FeCaBaF$_7$ (P2/c) by r²SCAN+U -> bulk modulus 64 GPa
Sn$_2$AlInSr$_3$ (Imm2) by DFT-r2SCAN -> bulk modulus 38 GPa
Sr2CuO2Br (R-3m) by DFT-r2SCAN -> bulk modulus 53 GPa
Li2CuP2O7 (C2/c) by DFT-r2SCAN -> bulk modulus 53 GPa
YSc4Hf (Amm2) by DFT-r2SCAN -> bulk modulus 58 GPa
ZnCuAs$_2$O$_7$ (P2$_1$/c) by DFT-r2SCAN -> bulk modulus 110 GPa
Ga$_4$RhBa (Pmma) by DFT-r2SCAN -> bulk modulus 58 GPa
WCoSr$_2$O$_6$ (P$\bar{1}$) by r²SCAN+U -> bulk modulus 150 GPa
MgGeWO$_6$ (P$\bar{3}$1c) by DFT-r2SCAN -> bulk modulus 140 GPa
Co$_3$W (I4/mmm) by DFT-r2SCAN -> bulk modulus 277 GPa
Nb$_3$TiGe$_2$C$_2$ (P3m1) by DFT-r2SCAN -> bulk modulus 191 GPa
NiMn5O12 (C2/m) by r²SCAN+U+rVV10 -> bulk modulus 80 GPa
Tm2Te3 (Fddd) by r²SCAN+rVV10 -> bulk modulus 38 GPa
AlGaZnTe$_4$ (I$\bar{4}$) by r²SCAN+rVV10 -> bulk modulus 37 GPa
PdNi$_8$Fe$_2$ (C2/m) by DFT-r2SCAN -> bulk modulus 205 GPa
LaMg11Pd (C2/m) by DFT-r2SCAN -> bulk modulus 46 GPa
AlGaLa$_2$ (Amm2) by DFT-r2SCAN -> bulk modulus 46 GPa
La$_5$Se$_5$S (C2/m) by r²SCAN+rVV10 -> bulk modulus 62 GPa
Ge$_2$VO$_6$ (P2$_1$/c) by r²SCAN+U -> bulk modulus 65 GPa
TiSc$_5$P$_6$ (C2/m) by DFT-r2SCAN -> bulk modulus 109 GPa
Zr$_5$HfC$_5$ (C2/m) by DFT-r2SCAN -> bulk modulus 204 GPa
IrMg$_2$Sb (P6$_3$/mmc) by DFT-r2SCAN -> bulk modulus 105 GPa
Sn$_2$Gd$_2$O$_7$ (Fd$\bar{3}$m) by DFT-r2SCAN -> bulk modulus 184 GPa [lab value: bulk modulus = 193 GPa (polycrystal, ultrasonic resonance)]
GaIn$_2$F$_5$ (C2/c) by r²SCAN+rVV10 -> bulk modulus 21 GPa
Sr4CoNbO8 (Cmmm) by r²SCAN+U -> bulk modulus 140 GPa
SnAu$_4$MgLa$_2$ (P$\bar{3}$m1) by DFT-r2SCAN -> bulk modulus 81 GPa
Cu$_2$Ba$_3$O$_6$ (I4/mmm) by DFT-r2SCAN -> bulk modulus 100 GPa
Ba2YPaO6 (C2/m) by DFT-r2SCAN -> bulk modulus 125 GPa
Sn$_2$Ru$_2$YLa (Cm) by DFT-r2SCAN -> bulk modulus 78 GPa
AuPtPd$_6$ (C2/m) by DFT-r2SCAN -> bulk modulus 189 GPa
IrAsS (Pca2$_1$) by DFT-r2SCAN -> bulk modulus 182 GPa
Zr(BH4)4 (P-43m) by r²SCAN+rVV10 -> bulk modulus 8 GPa